Simulation summary

BaPbZr2O6 in Amm2 / PBE / atomic volume 15.1 Å³/atom
Sc2AlN3 in P-3m1, -1% uniaxial strain along [11-20] / PET-MAD-S 1.6 (machine-learned potential) / atomic volume 10.2 Å³/atom
ice VIII (H2O) in I41/amd, +0.5% biaxial strain in the (001) plane / PBE+D3(BJ) / atomic volume 6.3 Å³/atom; vs lab value: unstrained H2O (I41/amd): volume 6.20 Å³/atom (diffraction)
HfWTi2Si4 in Pm / SevenNet-l3i5 (machine-learned potential) / atomic volume 15.3 Å³/atom